Calculated properties

compound, symmetry, case, theory, remark, result, measured
orthorhombic KRbGeAs2, Ima2, -, hybrid DFT (HSE06), -, calculated bandgap 1.60 eV, -
ScRh2PtB, P4/mmm, -, DFT-PBEsol, -, C33 438.9 GPa; C44 63.35 GPa; polycrystalline Poisson's ratio ν (Hill average) 0.311; longitudinal sound velocity v_l (polycrystalline) 5.601 km s⁻¹; transverse elastic wave velocity in the polycrystal 2.932 km s⁻¹; Debye temperature derived from elastic moduli 406.7 K, -
orthorhombic GePtO4, Cmmm, -, DFT (r2SCAN), -, atomic volume 10.2 Å^3/atom, -
orthorhombic Ta4CuAu2, Cmmm, -, PET-OMat-S (machine-learned potential), without LO-TO splitting, highest Γ-point phonon frequency 283 cm⁻¹, -
tetragonal BaZnCd3, I4mm, at the lattice parameters of BaZnIn3, PET-OMat-S (machine-learned potential), without LO-TO splitting, highest Γ-point phonon frequency 135 cm⁻¹, -
rhombohedral AuPd2Sn2Sb, R-3m, at the lattice parameters of AuIn2Sn2Sb, DFT (LDA), -, calculated bandgap 0.00 eV, -
orthorhombic Ga5AlP4Sb2, Pmm2, -, DFT (r2SCAN), without LO-TO splitting, highest Γ-point phonon frequency 413 cm⁻¹, -
tetragonal KZnAs, P4/nmm, -, DFT-PBEsol, doubtful: the gap is so narrow that the bands may be crossed or inverted, calculated minimum vertical band gap 0.055 eV, -
hexagonal NaCaAt3, P63/mmc, at 2 gigapascals, DFT (r2SCAN), -, atomic volume 42.6 Å^3/atom, -
monoclinic tetrachloroplumbane, C2/c, at 1.5 gigapascals, rVV10, -, atomic volume 26.7 Å^3/atom, "PbCl4 (C2/c) at ambient pressure: volume = 30.40 Å³/atom (150 K, diffraction)"
triclinic BaPtSe6, P-1, -, MS0, -, CBM effective mass 0.53 mₑ, -
trigonal Ba2SeH2, P-3m1, -, DFT-PBEsol, -, bulk modulus K 34 GPa, -
SrB2PtO6, R-3, +3% biaxial strain in the (11-20) plane, hybrid DFT (HSE06), -, calculated bandgap 3.87 eV, -
ScFe, Pm-3m, -, HISS, -, net magnetization 0.78 Bohr magnetons per atom, -
monoclinic N4S5, P21, -, HSE06+D3(BJ), -, calculated bandgap 1.66 eV, -
trigonal Ge3S4Te2, P-3m1, -, hybrid DFT (HSE06), doubtful: it includes the strain energy of another functional's geometry, ΔE_f 0.00 eV/atom, -
orthorhombic CaAlSi, Imma, -, PET-OMAD-S (machine-learned potential), without LO-TO splitting, highest Γ-point phonon frequency 373 cm⁻¹, -
tetragonal TiPd3, I4/mmm, -, PET-OMAD-S (machine-learned potential), -, atomic volume 14.5 Å^3/atom, TiPd3 (Pm-3m): volume = 13.94 Å³/atom (diffraction)
monoclinic CoNi5, P2/m, -, PET-OMat-S (machine-learned potential), -, atomic volume 10.8 Å^3/atom, -
trigonal CdHg5Te6, P3m1, -0.8% [0001] uniaxial strain, DFT (r2SCAN), -, cell parameter a 4.659 Å; unit cell dimension c 22.57 Å; calculated density 7.360 g/cm^3; mean nearest-neighbour distance 2.840 Å; minimum distance from Te to its nearest neighbors 2.836 Å; maximum first-shell bond length around tellurium 2.848 Å, -
cubic CaHfIrAl, F-43m, -, DFT-PBEsol, without LO-TO splitting, highest Γ-point phonon frequency 311 cm⁻¹, -
Sr2RhAg, P4/mmm, -, DFT (r2SCAN), doubtful, DOS within ~0.2 eV of E_F 0.264 states/eV per atom, -
tetragonal Y3PtZn2, P4/mmm, -, BLYP, -, ΔE_f -0.79 eV/atom, -
tetragonal Sc6Co2NiPt3, I4mm, -, DFT-PBEsol, -, net magnetization 0.08 Bohr magnetons per atom, -